DFT results

With DFT (PBEsol), we obtain for ordered Sc₀.₅In₀.₂₅Al₀.₂₅N (No. 156) an elastic stiffness c13 of 123.3 GPa, an elastic stiffness c33 of 177.6 GPa, an elastic stiffness c44 of 58.22 GPa, a Poisson's ratio (Voigt–Reuss–Hill average) of 0.345, an aggregate compressional wave velocity V_P of 7.108 km/s and an aggregate shear-wave velocity V_S of 3.461 km/s.
With GAM, we obtain for ZrGeO₄ (No. 65) an average volume per atom of 11.5 Å³/atom. Experimentally, ZrGeO4 (I41/a) has a volume of 10.41 Å³/atom (diffraction).
With HSE06 hybrid DFT, we obtain for BeZn₂Te₃ (No. 156) (at 1.5 GPa) a lowest zone-centre optic mode frequency (negative when imaginary) of 40.41 cm⁻¹.
Calculations on Ca₂Pt₃Zn (No. 166) with PET-OMAD-S (machine-learned potential) yield a formation energy per atom of -0.89 eV per atom.
Calculations on Sc₃ZrTi₂Co₆ (No. 65) with DFT-LDA yield a density of electronic states g(E) within roughly 0.4 eV on either side of the Fermi level of 0.947 states/eV per atom and a highest spin magnetic moment among all atomic sites of 0.000 μ_B.
Calculations on GdVO₄ (No. 125) (-2% uniaxial strain along [110]) with HISS yield a lowest zone-centre optic mode frequency (negative when imaginary) of 110.0 cm⁻¹.
With r2SCAN meta-GGA, we obtain for Rb₂AcYSe₄ (No. 10) a calculated lowest direct band-gap energy E_dir of 2.560 eV.
Calculations on Ti₄N₃ (No. 166) with r²SCAN+SOC (remark: doubtful: it includes the strain energy of another functional's geometry) yield a formation energy per atom of -1.76 eV per atom.
Calculations on ordered SrMgPtSi₁.₅Ge₀.₅ (No. 5) with HSE06 hybrid DFT yield a lowest zone-centre optic mode frequency (negative when imaginary) of 70.08 cm⁻¹.
Calculations on Ag₃BiTe₄ (No. 121) with PET-OMAD-S (machine-learned potential) (remark: without LO-TO splitting) yield a top zone-centre optical mode of 153 cm⁻¹.
With PET-OMAD-S (machine-learned potential), we obtain for ordered AuAl₀.₅Ga₀.₅S₂ (No. 82) a lowest zone-centre optic mode frequency (negative when imaginary) of -38.96 cm⁻¹.
With DFT-LDA, we obtain for TiNb₆Ga (No. 38) a density of electronic states g(E) within roughly 0.2 eV on either side of the Fermi level of 1.111 states/eV per atom.
Calculations on YAuP₂ (No. 119) with DFT (PBEsol) yield a formation energy per atom of -0.79 eV per atom.
Calculations on In4Co (I4/m) (on the lattice of Mg4Co) with BEEF-vdW yield a calculated band-gap energy of 0.00 eV.
With CHGNet 0.3.0 (machine-learned potential), we obtain for beta-Mg₂Si an average volume per atom of 21.5 Å³/atom. In the lab, it shows a volume of 21.22 Å³/atom (diffraction).
Calculations on corundum-type In₂S₃ (-1% biaxial strain in the (11-20) plane) with r²SCANh yield a calculated band-gap energy of 1.69 eV. Experiment gives unstrained In2S3 (I41/amd) a band gap of 2.12 eV (powder, optical characterisation).